First-principles data

Within GFN1-xTB (tight binding), a two-dimensional (2D) nanosheet of molybdenum selenide (MoSe₂) (in-plane uniaxial ε = +1.2%, ⊥ shortest lattice translation) is found to have an electron effective mass of 0.59 m_e.
intermetallic AgGaSn (I4mm) (ε_biax = -1% in the (001) plane) was studied in DFT-PBEsol, where its volume equals 19.8 Å³/atom.
tungsten rhenium telluride (WReTe₄) (Cm) was studied in rev-vdW-DF2, where its volume equals 25.9 Å³/atom.
titanium molybdenum nitride (TiMoN₂) (P-6m2) (external pressure of 9 GPa) was studied in DFT-r2SCAN, where its volume equals 9.6 Å³/atom.
WSi₃C₄ (P3m1) (ε_biax = +1.5% in the (0001) plane) was studied in GFN1-xTB (tight binding), where its density of states within about 0.4 eV of the Fermi level equals 0.211 states/eV per atom.
ordered GeS₀.₅Te₀.₅ (Pm) (ε_biax = -0.8% in the (001) plane) was studied in PET-OMat-S (machine-learned potential), where its energy relative to the unstrained cell equals 0.761 meV/atom and its mean in-plane stress, positive in tension equals -0.601 GPa.
ordered Nb₀.₅Ta₀.₅Al₃ (C2/m) was studied in DFT-PBE, where its formation energy equals -0.38 eV/atom.
CoV2 (Fm-3m) was studied in DFT (LDA), where its formation energy equals 0.35 eV/atom.
Within DFT-PBEsol, InAlN2 (P3m1) (+1% biaxial strain in the (0001) plane) is found to have a volume of 13.2 Å³/atom.
Within GW (G0W0@PBE), InGa4AlN6 (P3m1) (-3% uniaxial strain along [0001]) is found to have a calculated band gap of 2.33 eV.
Within WC, a two-dimensional (2D) nanosheet of tin selenide (SnSe) (remark: doubtful) is found to have a calculated smallest direct gap of 0.936 eV.
Within rigid-ion Morse (force field), strontium nickel oxide (Sr₃Ni₂O₅) (Immm) (remark: doubtful: it relaxed to a cell whose proportions differ from the given one's by over 8%) is found to have a lowest optical phonon at the zone centre (negative if imaginary) of 53.44 cm⁻¹.
intermetallic Co₂Cu (I4/mcm) was studied in DFT (LDA), where its density of states within about 0.2 eV of the Fermi level equals 1.164 states/eV per atom, its spin polarisation near the Fermi level equals -71.10 % and its largest spin moment on one atom equals 1.588 μB.
tin silicide (SnSi₁₁) (P3m1) (ε_biax = -1.5% in the (0001) plane) was studied in rSCAN, where its density of states within about 0.4 eV of the Fermi level equals 0.066 states/eV per atom.
Within DFT-PBE, tungsten molybdenum chromium nitride (WMo₂CrN₄) (P3m1) (under biaxial strain of -1.5% in the (0001) plane, other dimensions fixed) (remark: doubtful) is found to have a calculated band gap of 0.00 eV.
SnGe₃Si₂N₈ (Pm) (ε_biax = +1% in the (001) plane) was studied in DFT (LDA), where its longest distance from Si to its first shell of neighbours equals 1.824 Å and its strain normal to the (001) plane equals -0.646 %.
Within DFT-PBE, Sr2ZrSnO6 (P4/m) is found to have an electron effective mass of 0.43 m_e.
Within DFT-PBEsol, Mn3Cd3O8 (C2/m) (+1.5% uniaxial strain along [010]) is found to have a longest distance from O to its first shell of neighbours of 2.271 Å and a mean transverse strain of -0.378 %.
Within PET-OMAD-S (machine-learned potential), molybdenum gallium antimonide (Mo₆GaSb) (Pm-3) is found to have a lowest optical phonon at the zone centre (negative if imaginary) of 131.9 cm⁻¹.
zirconium oxide (ZrO₂) (Pca2₁) was studied in DFT (LDA), where its calculated smallest direct gap equals 3.958 eV. In experiments on ZrO2 (monoclinic, P21/c), the smallest direct gap is 5.3 eV (electron energy loss spectroscopy).
wurtzite ZnS (P63mc) (-2.4% biaxial strain in the (0001) plane) was studied in DFT-PBE (remark: without LO-TO splitting), where its highest zone-center phonon equals 330 cm-1. Experimentally, unstrained ZnS (F-43m) has a highest zone-centre phonon of 277 cm⁻¹ (Raman scattering at room temperature).
Within DFT (LDA), Ga3Li (Pm-3m) (-2.4% biaxial strain in the (111) plane) is found to have a lowest optical phonon at the zone centre (negative if imaginary) of 96.11 cm⁻¹.
Within PW91, Ag5InSnSb (Pmm2) (-3% biaxial strain in the (001) plane) is found to have a volume of 21.1 Å³/atom.
Within SevenNet-l3i5 (machine-learned potential), manganese cobalt nickel boride (MnCoNi₂B₄) (Pm) is found to have a volume of 8.1 Å³/atom.
copper zinc tin oxide (Cu₂ZnSnO₄) (P-3m1) (ε_biax = +2.25% in the (0001) plane) was studied in DFT-PBEsol (remark: doubtful), where its magnetic moment equals 0.07 μB/atom.
LiInO2 (I41/amd) (+3% biaxial strain in the (001) plane) was studied in r²SCAN+rVV10, where its energy relative to the unstrained cell equals 13.58 meV/atom and its mean in-plane stress, positive in tension equals 6.583 GPa.
Within DFT-PBE, CuAg₂TeS₃I (Cm) is found to have a formation energy of -0.10 eV/atom.
Within DFT-PBEsol, barium iron tin oxide (BaFe₂SnO₆) (R3) is found to have a largest spin moment on one atom of 3.667 μB.
Within HSE06@PBE, barium lanthanum niobium oxide (Ba₂LaNbO₆) (C2/m) (ε_biax = -3.6% in the (001) plane) is found to have a calculated band gap of 4.83 eV.
Within PBE+U, ErCrTeO₆ (P-31c) is found to have a lattice constant a of 5.176 Å and a lattice constant c of 9.698 Å.
indium gallium aluminum nitride (InGa₄Al₃N₈) (Cm) was studied in DFT-r2SCAN, where its calculated band gap equals 2.16 eV.
Within DFT-PBE, 2H-InAs (remark: doubtful) is found to have a shear modulus (Hill average) of 23.58 GPa, a Young's modulus (Hill average) of 60.97 GPa, an elastic constant C11 of 82.39 GPa, an elastic constant C12 of 38.55 GPa, an elastic constant C13 of 25.18 GPa and an elastic constant C33 of 99.10 GPa. In the lab, InAs (F-43m) shows a shear modulus of 28 GPa and a Young's modulus of 76 GPa (polycrystal).